DFT results

teepleite (Na2[B(OH)4]Cl) | r2SCAN | atomic volume: 10 Å^3/atom [expt.: volume = 10.64 Å³/atom (diffraction)]
cubic In7AlP8 (F-43m) | r²SCAN+rVV10 | atomic volume: 25 Å^3/atom
hexagonal Zr5CuIn3 (P6_3/mcm) | PBEsol | atomic volume: 21 Å^3/atom
tetragonal Ti4NbCo5 (P4/mmm) | r2SCAN | atomic volume: 14 Å^3/atom
tetragonal BaSr3Ti4O12 (P4/mmm) | r²SCAN+rVV10 | atomic volume: 12 Å^3/atom
monoclinic Rb2InTe2 (P2_1/c) | r²SCAN+rVV10 | atomic volume: 42 Å^3/atom
InZr2S4 (P2/m) | r2SCAN | atomic volume: 26 Å^3/atom
antiperovskite La3InO (Pm-3m) | r2SCAN | atomic volume: 26 Å^3/atom